Ga₄Al₃N₄As₃ [Imm2]
functional: DFT-r2SCAN
density of electronic states g(E) within roughly 0.4 eV on either side of the Fermi level: 0.074 states/eV per atom
Voigt–Reuss–Hill shear modulus: 71.42 GPa
Hill-averaged Young's modulus: 180.3 GPa
polycrystalline Poisson's ratio ν (Hill average): 0.263
HV (empirical estimate): 10.78 GPa
longitudinal sound velocity vl (polycrystalline): 6.625 km/s

V₈Nb [I4/mmm]
functional: MACE-MPA-0 (machine-learned potential)
stiffness matrix element C44: 4.71 GPa
polycrystalline Poisson's ratio ν (Hill average): 0.445

Mo3P2 [P4/mbm]
functional: DFT-r2SCAN
ΔEf: -0.3 eV/atom

Y₅Mo₂O₁₂ [C2/m], -1.5% uniaxial strain along [100]
functional: DFT-PBEsol
V/N: 13 Å³ per atom
lab value: unstrained Y5Mo2O12 (C2/m): volume 13.10 Å³/atom (diffraction)

VMnFe4 [F-43m]
functional: DFT-r2SCAN
remark: doubtful
stiffness matrix element C44: 100.8 GPa
maximum local spin moment: 3.810 μB
polycrystalline Poisson's ratio ν (Hill average): 0.223
longitudinal sound velocity vl (polycrystalline): 6.094 km/s
polycrystalline transverse sound velocity: 3.638 km/s
θD^el: 511.5 K

BaSrIrMg [R3m], +2.4% biaxial strain in the (0001) plane
functional: MACE-MPA-0 (machine-learned potential)
V/N: 38 Å³ per atom

NbSn₂ [Fddd], +1.6% biaxial strain in the (001) plane
functional: PET-OMat-S (machine-learned potential)
V/N: 23 Å³ per atom
lab value: unstrained NbSn2 (Fddd): volume 22.19 Å³/atom (diffraction)

HfZrVSe₆ [R3], on the lattice of HfZrVS6
functional: vdW-DF-C09
net spin moment: 0.1 μB per atom

Fe₆TlSn [P4/mmm], spins alternating (100) planes
functional: DFT-PBEsol
V/N: 13 Å³ per atom

Al₆PAs₅ [R3]
functional: MACE-MPA-0 (machine-learned potential)
ΔEf: -0.5 eV/atom

Ti₂PSb [P6₃/mmc], -1% uniaxial strain along [11-20]
functional: HSE12s
computed band gap Eg: 0.0 eV

Nb3Al [P4/mmm]
functional: DFT (LDA)
computed band gap Eg: 0.0 eV
lab value: Nb3Al (Pm-3n): band gap 0 eV (a metal, no gap)

TlSe-type InGaTe2 [I4/mcm], +3% uniaxial strain along [100], other dimensions held
functional: GW (G0W0@r2SCAN)
remark: doubtful
computed band gap Eg: 0.6 eV

Cd₂GeSiP₄ [I4̄], on the lattice of Pb2GeSiP4
functional: DFT-PBEsol
density of electronic states g(E) within roughly 0.2 eV on either side of the Fermi level: 0.194 states/eV per atom

Fe₂Ni₉Pb [P4/mmm]
functional: DFT-r2SCAN
ΔEf: 0.0 eV/atom

CsLaTi₂O₆ [P4/mmm]
functional: vdW-DF-cx
computed band gap Eg: 1.6 eV